According to DFT-PBEsol, Pt₃Pd₃Ta₂Mg₄ in Pmma (periodic 2/2 multilayer) has a N(E) within ~0.4 eV of E_F of 0.442 states/eV per atom.

According to vdW-DF3-opt2, AuHgCuLa in Amm2 (periodic 1/1 multilayer) has a N(E) within ~0.4 eV of E_F of 0.560 states/eV per atom.

At the DFT (LDA) level, SnNiSb₂ in P3m1 shows a N(E) within ~0.4 eV of E_F of 0.605 states/eV per atom.

Measurements on Ru2MnSb (Fm-3m) find an ordered moment of 4.4 μB (for Mn, neutron diffraction). According to DFT-PBEsol, Ru₂MnSb in P4/mmm has a N(E) within ~0.4 eV of E_F of 0.586 states/eV per atom, a near-E_F spin polarization of 63.66 % and a maximum spin magnetic moment on a single atom of 3.411 μB.

At the SOGGA level, InAlMn₆Cr₄ in P4/mmm (periodic 1/1 multilayer) shows a N(E) within ~0.4 eV of E_F of 0.951 states/eV per atom.

According to DFT (LDA), Co4Al3Si in P4/mmm has a N(E) within ~0.4 eV of E_F of 0.607 states/eV per atom, a near-E_F spin polarization of 2.45 % and a maximum spin magnetic moment on a single atom of 0.214 μB.

According to LAK, ordered Ta₀.₅Nb₀.₅Ir₃ in P3̄m1 (periodic 2/2 multilayer) has a N(E) within ~0.4 eV of E_F of 0.353 states/eV per atom.

At the HSEsol level, Ni₄BC in P6̄m2 (periodic 1/1 multilayer) shows a N(E) within ~0.4 eV of E_F of 0.328 states/eV per atom.

According to vdW-DF2, Ta₂ZrTiGe₂ in I4mm has a N(E) within ~0.4 eV of E_F of 0.579 states/eV per atom.

According to DFT-PBEsol, InAu₂Zr₃ in P4/mmm has a N(E) within ~0.4 eV of E_F of 0.872 states/eV per atom.

According to TM, Ni₂WCrBa₂As₄ in C222 (periodic 1/1 multilayer) has a N(E) within ~0.4 eV of E_F of 0.549 states/eV per atom, a near-E_F spin polarization of 16.83 % and a maximum spin magnetic moment on a single atom of 2.918 μB.

According to HSEsol, Cu₃CoCd₄ in P4/mmm has a N(E) within ~0.4 eV of E_F of 0.229 states/eV per atom, a near-E_F spin polarization of -7.41 % and a maximum spin magnetic moment on a single atom of 1.988 μB.

At the SCAN+rVV10 level, Al₂Ni₄Ru₂C in P4/mmm shows a N(E) within ~0.4 eV of E_F of 0.697 states/eV per atom.

According to DFT-PBEsol, AuAgCa₄O₆ in C2/m (periodic 1/1 multilayer) has a N(E) within ~0.4 eV of E_F of 0.133 states/eV per atom.

According to SG4, In2SeS in P4/mmm (3 + 3 superlattice) has a N(E) within ~0.4 eV of E_F of 0.459 states/eV per atom.

According to DFT (r2SCAN), Cd₃La in Fm3̄m has a N(E) within ~0.4 eV of E_F of 0.375 states/eV per atom.